{"compound": "ZrSnS3Se", "space_group": "Cm", "method": "optPBE-vdW", "formation energy [eV per atom]": -1.00}
{"compound": "NiPdCu8In2", "space_group": "Immm", "method": "vdW-DF2", "formation energy [eV per atom]": 0.05}
{"compound": "In2Zn2CaBa", "space_group": "P-3m1", "method": "HSE06", "remark": "without LO-TO splitting", "highest zone-center phonon frequency [cm⁻¹]": 187}
{"compound": "V2MgO6", "space_group": "C2/m", "measured": "volume 11.28 Å³/atom (diffraction)", "method": "PBEsol", "volume [Å³ per atom]": 13.2}